Simulation summary

rev-vdW-DF2 run on ordered GeS0.25Se0.75 (Pm, no. 6), -2% axial strain in the [010] direction finished: directionally averaged hole effective mass (harmonic mean) = 0.357 m₀, total energy per atom referenced to zero strain = 1.522 meV/atom, σ (uniaxial, tension positive) = -1.083 GPa
r2SCAN run on VZrCN (R3m, no. 160), -0.5% axial strain in the [0001] direction finished: volume per atom = 11 Å³/atom
LDA run on CePd2In (Fm-3m, no. 225) finished: average DOS within approximately ±0.2 eV of the Fermi level = 1.699 states/eV per atom, mean carrier speed at the Fermi energy = 2.191 10⁵ m/s, spin polarization near the Fermi level = 31.94 %, largest single-site spin moment (m_max) = 0.330 μ_B [observed: CePd2In (P63/mmc): ordered moment = 0.11 μB (for Ce, In NMR and NQR in the antiferromagnetic state)]
SevenNet-0 (machine-learned potential) run on La6GeBi2 (Amm2, no. 38) (remark: doubtful) finished: modulus of rigidity (Hill average) = 8.10 GPa, Hill-averaged Young's modulus = 22.96 GPa, Voigt-Reuss-Hill Poisson ratio ν_VRH = 0.417, polycrystalline longitudinal sound velocity = 2.795 km s⁻¹, transverse elastic wave velocity in the polycrystal = 1.055 km s⁻¹, Debye temperature from elastic constants = 110.5 K
MACE-MPA-0 (machine-learned potential) run on ordered Ag3Ta0.5Nb0.5S4 (P-4m2, no. 115) finished: volume per atom = 29 Å³/atom
SevenNet-0+D3(BJ) (machine-learned potential) run on SeOF2 (Pca21, no. 29) finished: E_f = -1.4 eV atom⁻¹
PBEsol run on Cu9InSn2 (P-6m2), on the lattice of Ag9InSn2 finished: average DOS within approximately ±0.4 eV of the Fermi level = 0.354 states/eV per atom
optB88-vdW run on NbS2H (R3m, no. 160) finished: electron effective mass = 0.72 m₀
PBEsol+SOC run on NpNi2Ge2 (I4/mmm, no. 139) finished: magnetic moment = 0.0 μ_B/atom
DSH run on KHg2F5 (Immm, no. 71) finished: computed direct band gap = 5.934 eV
HSE06 run on IrPtNi2Al4 (I4mm, no. 107), +1.5% axial strain in the [110] direction finished: average DOS within approximately ±0.2 eV of the Fermi level = 0.288 states/eV per atom
PBEsol run on La3Mg4Lu (P4/mmm, no. 123) finished: calculated density = 5.018 g cm⁻³, average nearest-neighbor distance ⟨d_NN⟩ = 3.310 Å, lattice parameter a = 3.831 Å, ⟨d_NN⟩ (Lu site, 8-fold coordination) = 3.208 Å
r2SCAN run on AlB2-type NbB2 (P6/mmm, no. 191), +1.5% [11-20]/[0001] shear strain finished: average DOS within approximately ±0.2 eV of the Fermi level = 0.337 states/eV per atom, mean carrier speed at the Fermi energy = 8.415 10⁵ m/s, total energy per atom referenced to zero strain = 1.514 meV/atom, shear stress τ = 3.489 GPa
HSE06+D3(BJ) run on C10H2F4O2S (P-1, no. 2) finished: volume per atom = 12 Å³/atom [observed: volume = 11.88 Å³/atom (120 K, diffraction)]
r2SCAN run on ordered Cd0.75Hg0.25S (R3m, no. 160) finished: volume per atom = 26 Å³/atom
PET-MAD-S 1.6 (machine-learned potential) run on Pt3AuSn8 (R-3) finished: lowest ω_opt(Γ) (< 0 if imaginary) = 41.28 1/cm
SCAN run on Nb2PtAg3 (Pmm2, no. 25) finished: average DOS within approximately ±0.2 eV of the Fermi level = 0.429 states/eV per atom
SCAN+rVV10 run on ordered SnSe0.75Te0.25, nanosheet, in-plane ε_xx = ε_yy = +0.75% finished: E_vac − E_CBM = 3.4 eV
r²SCAN+D3(BJ) run on C2H2N2O (Pnma, no. 62), at p = 2 GPa finished: volume per atom = 10 Å³/atom
WC run on CsRbAs2O5 (P1, no. 1) (remark: doubtful: it includes the strain energy of another functional's geometry) finished: E_f = -1.6 eV atom⁻¹
r2SCAN run on BaSr2AlO4F (I4/mcm, no. 140), -2.4% biaxial strain parallel to (110) finished: volume per atom = 14 Å³/atom
PBEsol run on ScTaZr6 (P-6m2, no. 187) finished: volume per atom = 22 Å³/atom
r²SCAN+D3(BJ) run on C2H6N10S2 (P-1, no. 2) (remark: without LO-TO splitting) finished: ω_max(Γ) = 3008 1/cm
PBEsol+DMFT run on TiFe3Tl2 (P4/mmm, no. 123) finished: computed energy gap = 0.0 eV